Calculated properties

| Compound | Symmetry | lab value | Theory | Remark | Result |
|---|---|---|---|---|---|
| zincblende HgSe | F-43m | shear modulus 14.8 GPa (isotropic average of measured elastic constants), C11 59.5 GPa (300 K, 10 MHz ultrasonic pulse-echo), C12 44 GPa (cubic), C44 22 GPa (at 300 K, by pulse-echo sound-velocity measurements), Poisson's ratio 0.361 (isotropic average of measured elastic constants) | Stillinger-Weber (force field) | - | shear modulus (Hill average) 18.81 GPa; Young's modulus (Hill average) 50.32 GPa; elastic constant C11 70.47 GPa; elastic constant C12 42.16 GPa; elastic constant C44 22.76 GPa; Poisson's ratio (Hill average) 0.337 |
| trigonal As2 Ba1 Sr1 Zn1 | P3m1 | - | PET-OMat-S (machine-learned potential) | - | shear modulus (Hill average) 17.62 GPa; Young's modulus (Hill average) 45.29 GPa; elastic constant C11 63.33 GPa; elastic constant C12 34.85 GPa; elastic constant C13 21.65 GPa; elastic constant C33 43.82 GPa |
| Ba | Im-3m | shear modulus 4.9 GPa (bcc), Young's modulus 12.8 GPa (bcc), C11 12.6 GPa (single crystal), C12 8 GPa (single crystal), C44 9.5 GPa (single crystal), Poisson's ratio 0.28 (bcc) | PET-OMAD-S (machine-learned potential) | - | shear modulus (Hill average) 5.35 GPa; Young's modulus (Hill average) 12.84 GPa; elastic constant C11 13.37 GPa; elastic constant C12 3.99 GPa; elastic constant C44 5.85 GPa; Poisson's ratio (Hill average) 0.199 |
| monoclinic Al10 C3 Ga2 | C2 | - | SevenNet-l3i5 (machine-learned potential) | - | shear modulus (Hill average) 16.50 GPa; Young's modulus (Hill average) 44.83 GPa; highest zone-centre vibration of the computed cell 1739 cm⁻¹; energy of mixing from Ga4C and Al4C in the R-3m structure -39.32 meV/atom |
| triclinic ordered Sn3Mg0.5Zn0.5O4 | P1 | - | MACE-MPA-0 (machine-learned potential) | - | shear modulus (Hill average) 13.08 GPa; Young's modulus (Hill average) 33.71 GPa; highest zone-centre vibration of the computed cell 510.6 cm⁻¹; energy of mixing from Sn3ZnO4 and Sn3MgO4 in the P-1 structure -0.231 meV/atom; Poisson's ratio (Hill average) 0.288; longitudinal speed of sound in a polycrystal 2.952 km/s |
| rhombohedral Co1 Ni1 Si3 V1 | R3m | - | PET-OMat-S (machine-learned potential) | - | shear modulus (Hill average) 73.23 GPa; Young's modulus (Hill average) 188.6 GPa; elastic constant C11 242.3 GPa; elastic constant C12 89.22 GPa; elastic constant C13 100.8 GPa; elastic constant C33 269.1 GPa |
| orthorhombic B4 V1 Zr1 | Immm | - | MACE-MPA-0 (machine-learned potential) | - | shear modulus (Hill average) 207.1 GPa; Young's modulus (Hill average) 480.4 GPa; highest zone-centre vibration of the computed cell 851.5 cm⁻¹; energy of mixing from ZrB2 and VB2 in the P6/mmm structure 103.0 meV/atom; Poisson's ratio (Hill average) 0.160; longitudinal speed of sound in a polycrystal 9.555 km/s |
| rhombohedral S8 Sn3 Ti1 | R-3m | - | GGA-PBE | - | shear modulus (Hill average) 23.42 GPa; Young's modulus (Hill average) 58.27 GPa; elastic constant C11 67.81 GPa; elastic constant C12 20.52 GPa |
| monoclinic Ge1 Hf2 N4 | Pm | - | PET-OMAD-S (machine-learned potential) | - | shear modulus (Hill average) 28.84 GPa; Young's modulus (Hill average) 80.68 GPa; highest zone-centre vibration of the computed cell 875.5 cm⁻¹; Poisson's ratio (Hill average) 0.399; longitudinal speed of sound in a polycrystal 4.718 km/s; transverse speed of sound in a polycrystal 1.937 km/s |
| BiSbScFeO6 | R3 | - | SevenNet-0 (machine-learned potential) | - | shear modulus (Hill average) 30.67 GPa; Young's modulus (Hill average) 76.86 GPa; elastic constant C11 133.7 GPa; elastic constant C12 59.45 GPa; elastic constant C13 9.46 GPa; elastic constant C33 78.21 GPa |
| tetragonal Br4 Cd3 F2 | I4/mmm | - | PET-MAD-S 1.6 (machine-learned potential) | - | shear modulus (Hill average) 8.57 GPa; Young's modulus (Hill average) 23.52 GPa; elastic constant C11 44.53 GPa; elastic constant C12 22.50 GPa; elastic constant C13 11.78 GPa; elastic constant C33 105.2 GPa |
| trigonal C1 Ge2 Si6 Sn3 | P3 | - | GGA-PBEsol | doubtful | shear modulus (Hill average) 49.33 GPa; Young's modulus (Hill average) 122.8 GPa; Poisson's ratio (Hill average) 0.245; longitudinal speed of sound in a polycrystal 5.755 km/s; transverse speed of sound in a polycrystal 3.344 km/s; elastic Debye temperature 397.9 K |
| rhombohedral Al1 O3 Y1 | R32 | - | MACE-MPA-0+D3(BJ) (machine-learned potential) | - | shear modulus (Hill average) 78.52 GPa; Young's modulus (Hill average) 205.8 GPa; elastic constant C11 317.8 GPa; elastic constant C12 145.2 GPa; elastic constant C13 122.2 GPa; elastic constant C33 238.1 GPa |
| orthorhombic C1 N3 Nb2 V2 | Imm2 | - | MACE-MPA-0 (machine-learned potential) | - | shear modulus (Hill average) 105.9 GPa; Young's modulus (Hill average) 285.1 GPa; Poisson's ratio (Hill average) 0.346; longitudinal speed of sound in a polycrystal 8.014 km/s; transverse speed of sound in a polycrystal 3.885 km/s; elastic Debye temperature 601.1 K |
| Cd2Zn2S3Te | P3m1 | - | GGA-PBEsol | doubtful | shear modulus (Hill average) 17.36 GPa; Young's modulus (Hill average) 47.38 GPa; elastic constant C11 76.26 GPa; elastic constant C12 50.19 GPa; elastic constant C13 39.97 GPa; elastic constant C33 115.2 GPa |
| monoclinic Al1 In1 O3 | C2/m | - | GGA-PBE | - | shear modulus (Hill average) 64.80 GPa; Young's modulus (Hill average) 168.7 GPa; Poisson's ratio (Hill average) 0.301; longitudinal speed of sound in a polycrystal 6.642 km/s; transverse speed of sound in a polycrystal 3.542 km/s; elastic Debye temperature 511.7 K |
| monoclinic ordered Mg0.5Hg0.5Se0.25Te0.75 | Pm | - | PET-OMAD-S (machine-learned potential) | - | shear modulus (Hill average) 10.75 GPa; Young's modulus (Hill average) 29.49 GPa |
| trigonal C1 N2 Zr3 | P-3m1 | - | SevenNet-0 (machine-learned potential) | - | shear modulus (Hill average) 114.3 GPa; Young's modulus (Hill average) 295.5 GPa; elastic constant C11 381.8 GPa; elastic constant C12 154.4 GPa; elastic constant C13 170.5 GPa; elastic constant C33 378.2 GPa |
| VTiSi4 | C2/m | - | PET-MAD-S 1.6 (machine-learned potential) | - | shear modulus (Hill average) 99.03 GPa; Young's modulus (Hill average) 241.8 GPa; highest zone-centre vibration of the computed cell 476.4 cm⁻¹ |
| BAl2InSb2As2 | Amm2 | - | PET-OMAD-S (machine-learned potential) | - | shear modulus (Hill average) 30.51 GPa; Young's modulus (Hill average) 78.16 GPa; highest zone-centre vibration of the computed cell 487.4 cm⁻¹; energy of mixing from BAl3Sb2As2 and BIn3Sb2As2 in the Amm2 structure 14.89 meV/atom; Poisson's ratio (Hill average) 0.281; Vickers hardness (empirical estimate) 4.607 GPa |
| tetragonal Ag1 Co1 Cu1 | I4mm | - | MACE-MPA-0 (machine-learned potential) | - | shear modulus (Hill average) 47.68 GPa; Young's modulus (Hill average) 126.3 GPa; elastic constant C11 209.7 GPa; elastic constant C12 60.49 GPa; elastic constant C13 101.4 GPa; elastic constant C33 139.7 GPa |
| cubic Br3 F1 Na4 | Pm-3m | - | GGA-PBE | - | shear modulus (Hill average) 12.63 GPa; Young's modulus (Hill average) 31.70 GPa; highest zone-centre vibration of the computed cell 182.5 cm⁻¹; Poisson's ratio (Hill average) 0.255; longitudinal speed of sound in a polycrystal 3.609 km/s; transverse speed of sound in a polycrystal 2.071 km/s |
| orthorhombic Ge1 Si3 Sn2 | Imm2 | - | GGA-PBEsol | - | shear modulus (Hill average) 40.64 GPa; Young's modulus (Hill average) 101.6 GPa; Poisson's ratio (Hill average) 0.251; Vickers hardness (empirical estimate) 6.136 GPa; longitudinal speed of sound in a polycrystal 5.272 km/s; transverse speed of sound in a polycrystal 3.042 km/s |
| cubic Ni1 Pt1 Si1 | F-43m | - | PET-OMat-S (machine-learned potential) | - | shear modulus (Hill average) 40.91 GPa; Young's modulus (Hill average) 114.2 GPa; elastic constant C11 218.3 GPa; elastic constant C12 165.1 GPa; elastic constant C44 54.58 GPa |
| monoclinic N6 Sc5 Y1 | C2/m | - | GGA-PBE | - | shear modulus (Hill average) 142.3 GPa; Young's modulus (Hill average) 340.6 GPa |
| orthorhombic Mo2 Si6 W1 | C222 | - | PET-MAD-S 1.6 (machine-learned potential) | - | shear modulus (Hill average) 139.3 GPa; Young's modulus (Hill average) 334.6 GPa; Poisson's ratio (Hill average) 0.202 |
| monoclinic ordered ScIn0.5Ga0.5Si2O7 | C2 | - | SevenNet-l3i5 (machine-learned potential) | - | shear modulus (Hill average) 63.00 GPa; Young's modulus (Hill average) 166.1 GPa; highest zone-centre vibration of the computed cell 1108 cm⁻¹; energy of mixing from ScInSi2O7 and ScGaSi2O7 in the C2 structure 7.231 meV/atom |
| orthorhombic As1 Li9 Sb2 | Cmcm | - | MACE-MPA-0 (machine-learned potential) | - | shear modulus (Hill average) 27.13 GPa; Young's modulus (Hill average) 63.96 GPa; highest zone-centre vibration of the computed cell 424.1 cm⁻¹; energy of mixing from Li3Sb and Li3As in the P63/mmc structure 9.439 meV/atom |
| monoclinic ordered Ge2Sn0.5Si0.5N4 | Pm | - | MACE-MPA-0 (machine-learned potential) | - | shear modulus (Hill average) 57.77 GPa; Young's modulus (Hill average) 154.1 GPa; highest zone-centre vibration of the computed cell 861.9 cm⁻¹; energy of mixing from Ge2SiN4 and Ge2SnN4 in the Pm structure 24.59 meV/atom |
| orthorhombic B2 Co3 Fe1 | Fmm2 | - | PET-OMat-S (machine-learned potential) | - | shear modulus (Hill average) 118.8 GPa; Young's modulus (Hill average) 307.9 GPa; Poisson's ratio (Hill average) 0.295; longitudinal speed of sound in a polycrystal 7.136 km/s; transverse speed of sound in a polycrystal 3.845 km/s; elastic Debye temperature 620.1 K |
| orthorhombic Ag1 W4 | Fmmm | - | EAM (force field) | - | shear modulus (Hill average) 104.7 GPa; Young's modulus (Hill average) 274.0 GPa |
| tetragonal Ba2 O6 Pb1 Ti1 | P4mm | - | SevenNet-0 (machine-learned potential) | - | shear modulus (Hill average) 61.56 GPa; Young's modulus (Hill average) 152.8 GPa; elastic constant C11 212.3 GPa; elastic constant C12 66.56 GPa; elastic constant C13 56.96 GPa; elastic constant C33 129.2 GPa |